Simulation summary

Formula  Space group  Case  Theory  Remark  Result  experiment
Al$_6$WO$_{12}$ (aluminum tungsten oxide)  R-3  -  r2SCAN meta-GGA  -  electronic permittivity 3.93; lowest optical vibration at Γ 192 cm⁻¹; highest vibration at Γ, with the longitudinal shift 900 cm⁻¹  -
NaBa$_2$Nb$_4$O$_{12}$ (sodium barium niobium oxide)  P4/mmm  -  r2SCAN meta-GGA  -  volume 13.6 Å³ per atom  -
Tl$_2$Cd$_3$Te$_4$ (thallium cadmium telluride)  Ibam  -  r2SCAN meta-GGA  -  net moment 0.00 μB per atom  -
CaRhIn$_2$ intermetallic  Cmcm  (041) surface plane  r2SCAN meta-GGA  -  work function 3.51 eV  -
(01-15) Sc$_4$SiBiTe$_2$ surface  R-3m  -  r2SCAN meta-GGA  -  surface energy 0.71 J/m²  -
BaPdP$_2$O$_7$  C2/m  -  r²SCAN+rVV10  -  bulk modulus 59 GPa  -
LiCo3Ni4Si14  Immm  (101) surface, no spin  r2SCAN meta-GGA  -  surface energy 1.25 J/m²  -
ZnGa$_3$ON$_3$  P3m1  -  HSE06 hybrid DFT  -  computed band gap 2.67 eV  -
ordered Sr$_{0.5}$Ca$_{0.5}$SnO$_3$  Pmmn  -  HSE06 hybrid DFT  -  net moment 0.00 μB per atom  -
ZnBe$_4$Se$_5$ (zinc beryllium selenide)  R3m  -  r2SCAN meta-GGA  -  volume 18.3 Å³ per atom  -
OsN3F2  P-1  -  r²SCAN+rVV10  -  energy of formation -0.74 eV per atom  -
rock-salt PbTe  Fm-3m  -  r²SCAN+rVV10  -  net moment 0.00 μB per atom  -
TmBO$_3$  P-62c  -  PBE0  -  volume 12.4 Å³ per atom  TmBO3 (P63/mcm): volume 10.88 Å³/atom (diffraction)
Cs2NiO3  Cmcm  -  r²SCAN+U  -  density 5.43 g/cm³; energy above competing phases 135 meV/atom  -
BaFe$_3$NiAs$_{12}$ (barium iron nickel arsenide)  R-3  temperature: 300, grain: 50  Boltzmann equation in PET-MAD, on a structure that the potential relaxed and DFT didn't  -  share of the lattice thermal conductivity that is tunnelling between modes at 300 K by the Boltzmann equation in a learned potential 2.25 %; share of the heat-carrying phonons' scattering that is by four-phonon collisions at 300 K by the Boltzmann equation in a learned potential 3.2 %; free path beyond which half of the heat is carried at 300 K by the Boltzmann equation in a learned potential 99.3 nm; lattice thermal conductivity along a at 300 K by the Boltzmann equation in a learned potential 10.61 W/(m K); lattice thermal conductivity along b at 300 K by the Boltzmann equation in a learned potential 10.61 W/(m K); lattice thermal conductivity along c at 300 K by the Boltzmann equation in a learned potential 11.31 W/(m K)  -
Cu5Zn3FeS9  P31m  wavelength: 555, thickness: 200  r²SCAN, for the best-conducting or the mean polarisation  above a zero of ε1 at 2.02 eV that is too damped to count  energy of the lowest plasmon for the best-conducting or the mean polarisation 18.56 eV  -
TiWP$_4$ (titanium tungsten phosphide)  Cm  -  r2SCAN meta-GGA  -  net moment 0.00 μB per atom  -
TiB2O5  Amm2  (120) surface  r2SCAN meta-GGA  -  surface energy 0.41 J/m²  -
Sc$_2$GeN  P6$_3$/mmc  -  r2SCAN meta-GGA  -  volume 15.3 Å³ per atom  -
AlB$_2$ (aluminum boride)  P6/mmm  -  DFT (PBEsol)  -  logarithmic mean energy of the phonons that couple 48.0 meV; London penetration depth without defects 26 nm; coherence length without defects 1027 nm; spread of the superconducting gap over the Fermi surface 104 %; product of λ and the phonons' mean square energy 1471 meV²  -
(10-14) ordered Hf$_{0.5}$Zr$_{0.5}$ surface  R-3m  -  r²SCAN+D4  -  work function 4.32 eV  -
ordered CuSiAs1.5P0.5  C2  -  r2SCAN meta-GGA  -  root-mean-square Fermi velocity 4.39 10⁵ m/s; plasma frequency along a 3.67 eV; plasma frequency along b 3.63 eV; plasma frequency along c 3.59 eV  -
Co$_3$Ga$_4$ intermetallic  Im-3m  -  r²SCAN, for the best-conducting or the mean polarisation  above a zero of ε1 at 2.54 eV that is too damped to count  energy of the lowest plasmon for the best-conducting or the mean polarisation 16.72 eV  -
LaNbO$_4$ (lanthanum niobium oxide)  P2$_1$  -  r2SCAN meta-GGA  -  bulk modulus 134 GPa  LaNbO4 (C2/c): bulk modulus 111 GPa
Fe$_5$O$_8$ (iron oxide)  P4$_3$32  -  r²SCAN+U  -  energy of formation -1.56 eV per atom  -
AuScS$_2$ (gold scandium sulfide)  R-3m  -  r²SCANh  -  net moment 0.00 μB per atom  -
Ni$_2$HgAl$_3$ intermetallic  R-3m  -  r2SCAN meta-GGA  -  density 7.24 g/cm³; energy above competing phases 132 meV/atom; cohesive energy 3.82 eV/atom; states at Fermi level 0.23 per eV per atom  -
Al$_2$Ti$_2$SiO$_9$  Cc  temperature: 300  Boltzmann equation in PET-MAD, on a structure that the potential relaxed and DFT didn't  -  mean lattice thermal conductivity at 300 K by the Boltzmann equation in a learned potential 6.12 W/(m K); lattice thermal conductivity in its best direction at 300 K by the Boltzmann equation in a learned potential 6.34 W/(m K); lattice thermal conductivity in its worst direction at 300 K by the Boltzmann equation in a learned potential 5.67 W/(m K); ratio of the best direction's lattice thermal conductivity to the worst's at 300 K by the Boltzmann equation in a learned potential 1.12; mean width of the phonons, as a share of their frequency, at 300 K by the Boltzmann equation in a learned potential 1.94 %; share of the lattice thermal conductivity that is tunnelling between modes at 300 K by the Boltzmann equation in a learned potential 16.90 %  -
InSbSe  Pm  -  phonons at Γ and the response to a field (r²SCAN+rVV10)  -  static permittivity, as AMSET was given it 9.8; polar phonon's effective energy 21 meV  -
L10 NiPd  -  -  r2SCAN meta-GGA  -  volume 12.9 Å³ per atom  -
W$_5$Ir$_2$B$_{14}$ (tungsten iridium boride)  Pmmn  -  r2SCAN meta-GGA  -  depth of absorption at 30.4 nm by TDDFT 21.2 nm; depth of absorption at 58.4 nm by TDDFT 5.7 nm; reflectance at 30.4 nm by TDDFT 0.67 %; reflectance at 58.4 nm by TDDFT 42.6 %  -
CdZnMo2N4  P-3m1  -  HSE06 with spin-orbit coupling  -  computed band gap 0.28 eV  -